{"compound": "Co2AlSi2", "space_group": "P-3m1", "method": "MACE-MPA-0 (machine-learned potential)", "elastic constant C44 [GPa]": 72.15, "Poisson's ratio (Hill average)": 0.285, "longitudinal speed of sound in a polycrystal [km/s]": 7.583, "transverse speed of sound in a polycrystal [km/s]": 4.156, "elastic Debye temperature [K]": 595.8}
{"compound": "FeNi3", "space_group": "I4/mmm", "method": "GGA-PBEsol", "volume [Å³ per atom]": 10.6, "experimental value": "FeNi3 (Pm-3m): volume 11.14 Å³/atom (diffraction)"}
{"compound": "Ti3SnO8", "space_group": "P2", "method": "r2SCANh", "computed smallest direct gap [eV]": 3.858}
{"compound": "Cu2AuIn4", "space_group": "C2/m", "method": "SevenNet-l3i5 (machine-learned potential)", "volume [Å³ per atom]": 21.5}